DFT results

We ran r2SCAN on VNbCN in No. 187 and found that its volume is 11.6 Å³/atom.
When Pb2SnS4 in No. 40 is calculated with PBE, the volume is 27.6 Å³/atom.
When In3Ga in Fm-3m is calculated with PBEsol, the volume is 23.9 Å³/atom.
We ran PBEsol on FeCoNi2 in No. 160 and found that its volume is 10.8 Å³/atom.
When Hf8C3N3 in C2/m (-2% biaxial strain in the (001) plane) is calculated with PET-OMAD-S (machine-learned potential), the volume is 13.1 Å³/atom.
When Ta3VC4 in No. 221 is calculated with PBEsol, the volume is 10.6 Å³/atom.
We ran MEAM (force field) on CsCl-type TiNi (pressure: 9 GPa) and found that its volume is 12.4 Å³/atom. Experimentally, TiNi (P21/m) at ambient pressure has a volume of 13.69 Å³/atom (diffraction).
We ran PET-MAD-S 1.6 (machine-learned potential) on rock-salt HfC in Fm-3m (+0.5% biaxial strain in the (110) plane) and found that its volume is 12.6 Å³/atom.
We ran PBEsol on SnSi3CGe3 in No. 8 (biaxial ε∥ = +1.5%, (010) plane) and found that its volume is 19.8 Å³/atom.
We ran PBE on AgAlO2 in No. 156 and found that its volume is 12.9 Å³/atom. As measured, AgAlO2 (P63/mmc) has a volume of 11.09 Å³/atom (diffraction).
We ran PBE+D3(BJ) on ZrSSe in No. 156 and found that its volume is 23.1 Å³/atom.
We ran PET-OMat-S (machine-learned potential) on Ir3Co in No. 65 (biaxial ε∥ = +1.5%, (001) plane) and found that its volume is 14.1 Å³/atom.
We ran MACE-MPA-0 (machine-learned potential) on K2SiO3 in Cmc21 and found that its volume is 17.5 Å³/atom. Experimentally, K2SiO3 (P21/c) has a volume of 16.80 Å³/atom (diffraction).
When Al2GaP3 in No. 9 (biaxial ε∥ = +3%, (001) plane) is calculated with GFN1-xTB (tight binding), the volume is 22.7 Å³/atom.
We ran PBEsol on TiCuW2 in No. 160 and found that its volume is 15.1 Å³/atom.
When TaAg3 in No. 221 (ε_[111] = -1.5%, uniaxial) is calculated with PBE, the volume is 18.0 Å³/atom.